We ran MACE-MPA-0 (machine-learned potential) on YLu3S3O4 (Amm2) and found that its atomic volume is 16 Å^3/atom. When SiC3N4 (Pm) is calculated with DFT-HSE06, the atomic volume is 7 Å^3/atom. When Ag3 Al8 Cu2 Ni1 (Pm) is calculated with SevenNet-0 (machine-learned potential) (remark: doubtful: it relaxed to a cell whose proportions differ from the given one's by over 8%), the atomic volume is 16 Å^3/atom. When Au8 Hf1 Sc5 (Cmmm) is calculated with PET-OMAD-S (machine-learned potential), the atomic volume is 19 Å^3/atom. When Cs3 O4 Re1 (I-42m) is calculated with DFT-PBEsol, the atomic volume is 23 Å^3/atom. We ran PET-MAD-S 1.6 (machine-learned potential) on mitrofanovite Pt3Te4 and found that its atomic volume is 25 Å^3/atom. In the lab, it shows a volume of 23.21 Å³/atom (diffraction). When Ba6PtS5 (C2/m) is calculated with DFT-PBEsol, the atomic volume is 32 Å^3/atom. When CsBr3 (Pnma) is calculated with DFT-r2SCAN, the atomic volume is 40 Å^3/atom.